DFT (r2SCAN) predicts that tetragonal strontium fluoroberyllate (I4<sub>1</sub>/a, tetragonal) has a net magnetization of 0.0 μB/atom.
r2SCAN, from the optical spectrum predicts that tetragonal AlHgMg<sub>2</sub> (P4/mmm, tetragonal) has a Drude plasma energy ħω_p of 8.79 eV.
derived from HSE06 and from the Bethe-Salpeter equation (on r2SCAN's bands) gives RbNaSiO3 (P21) a lowest singlet excitation energy from the smallest HSE06 direct band gap less the exciton binding energy of 4.97 eV.
r2SCAN+rVV10 gives Ac2O2Te (Amm2) a net magnetization of 0.0 μB/atom.
DFT-PBEsol gives tetragonal Al<sub>2</sub>ZnSrSi (I4mm, tetragonal) a phonon contribution to the resistivity at room temperature along the best-conducting axis of 19.95 micro-ohm cm, a ρ<sub>max</sub>/ρ<sub>min</sub> over crystal directions of 3.24, a phonon contribution to the electrical resistivity at 77 K (Ziman formula) of 3.47 micro-ohm cm, a phonon-limited (1/ρ)(dρ/dT) at room temperature of 0.38 % per K, a Drude scattering time τ at room temperature of 12.7 fs and an unscreened plasma energy ħω_p calculated with the PBEsol functional of 3.85 eV.
DFT (r2SCAN) predicts that hexagonal AlMg<sub>2</sub> (P-62m, hexagonal) has a calculated bandgap energy of 0.0 eV.
r2SCAN+rVV10 gives HgAsO3 (P63/mcm) a m*<sub>DOS</sub>,e of 0.23 m₀, an electron effective mass in the lightest direction of 0.15 m₀, a heaviest principal electron mass of 0.29 m₀, a vertical energy gap from the conduction band edge to the next band up of 2.08 eV, a density of states effective mass of holes m<sub>dh</sub> of 1.58 m₀ and an effective hole mass m<sub>h</sub>* along the direction of smallest mass of 0.38 m₀.
When CdS (F-43m) is measured, the formation enthalpy is -147.6 kJ/mol (powder, 298 K, oxide melt drop solution calorimetry). DFT (r2SCAN) predicts that zinc-blende CdS (F-43m) has an E<sub>f</sub> of -0.8 eV/atom.
strained cells' levels (r2SCAN, without spin-orbit coupling) predicts that trigonal Al<sub>2</sub>AcH (P3m1, trigonal) (temperature: 300, bands: hse06, carriers: holes, doping: 19) has a DP constant for holes of 3.1 eV.
DFT (r2SCAN) predicts that tetragonal GaCd<sub>4</sub>Cu<sub>3</sub> (I4/mcm, tetragonal) has an E<sub>f</sub> of 0.0 eV/atom.
DFT-PBEsol gives ZrTc (Pm-3m) an electrical resistivity of a square nanowire 8 nm wide at room temperature of 14.8 micro-ohm cm.
DFT (r2SCAN) gives tetragonal Cu<sub>2</sub>SrO<sub>2</sub> (I4<sub>1</sub>/amd, tetragonal) an E<sub>f</sub> of -1.5 eV/atom.
r2SCAN, for the best-conducting or the mean polarisation predicts that cubic AlNi<sub>2</sub>Si<sub>3</sub> (Pn-3m, cubic) has an E<sub>pl</sub> of the lowest plasmon mode (best-conducting or average polarization) of 19.59 eV.
In the lab, TeO2 (P41212) shows a static permittivity of 23.4 (single crystal, 298 K). hybrid DFT (HSE06) predicts that hexagonal tellurium dioxide (P6<sub>2</sub>, hexagonal) has a low-frequency dielectric constant of 45.
DFT (r2SCAN) gives UZr2C3 (Immm) an E<sub>f</sub> of -0.8 eV/atom.
a learned potential, on a structure that the potential relaxed and DFT didn't gives Lu7Y2Pd7 (P4mm) a volume after relaxation with a machine-learning interatomic potential instead of DFT of 21.26 A^3/atom, a formation energy from a machine-learning potential on its own relaxed structure without DFT relaxation of -0.836 eV/atom and a ML-potential decomposition energy (negative if stable, structure relaxed by the potential and not by DFT) of 22 meV/atom.